Q: What does AM05 give for Cd2LaAuTe4 in #10 (remark: doubtful: it includes the strain energy of another functional's geometry)?
A: The formation energy is -0.43 eV/atom.

Task: estimate the DFT (LDA) result for C16H12O2S9 in P-1 (remark: doubtful: it includes the strain energy of another functional's geometry).
Answer: formation energy -0.06 eV/atom

Task: estimate the DFT (LDA) result for Al4S2Se3Te in #6 (remark: doubtful: it includes the strain energy of another functional's geometry).
Answer: formation energy -0.87 eV/atom

Task: estimate the vdW-DF3-opt1 result for BaLi4P2 in #65 (remark: doubtful: it includes the strain energy of another functional's geometry).
Answer: formation energy -0.70 eV/atom

Task: estimate the DFT-PBEsol result for a sheet of BiOI.
Answer: formation energy -1.12 eV/atom

Task: estimate the RPA@r²SCAN result for HfZrMo2N4 in #156 (remark: doubtful: it includes the strain energy of another functional's geometry).
Answer: formation energy -0.68 eV/atom

Task: estimate the DFT (LDA) result for a 2D form of NbMoTe4 (remark: doubtful: it includes the strain energy of another functional's geometry).
Answer: formation energy -0.27 eV/atom

Task: estimate the MACE-MPA-0 (machine-learned potential) result for Ba2SO in #51.
Answer: formation energy -2.18 eV/atom

Task: estimate the DFT-r2SCAN result for CdPd2Zn in #225.
Answer: formation energy -0.47 eV/atom

In the lab, ZnGeP2 (I-42d) shows a formation enthalpy of -96.7 kJ/mol, or -0.251 eV/atom.
Q: What does DFT-r2SCAN give for ZnGeP2 in #160 (remark: doubtful)?
A: The formation energy is -0.19 eV/atom.

Task: estimate the RPA@r²SCAN result for HgSnSeTe in #123.
Answer: formation energy -0.20 eV/atom

Q: What does LAK give for BaAgPO4 in #112?
A: The formation energy is -2.36 eV/atom.

Task: estimate the PET-MAD-S 1.6+D3(BJ) (machine-learned potential) result for MgHg5S2Te4 in P3m1.
Answer: formation energy -0.33 eV/atom

Q: What does DFT-PBEsol give for Ga4N2AsSb in #115?
A: The formation energy is -0.02 eV/atom.

When ZnWO4 (P2/c) is measured, the formation enthalpy is -1231 kJ/mol (298 K, Kubaschewski's thermochemical tables).
Q: What does DFT-r2SCAN give for ZnWO4 in P1?
A: The formation energy is -2.04 eV/atom.

Task: estimate the rVV10 result for C8H14O6Se2 in P-1.
Answer: formation energy -0.46 eV/atom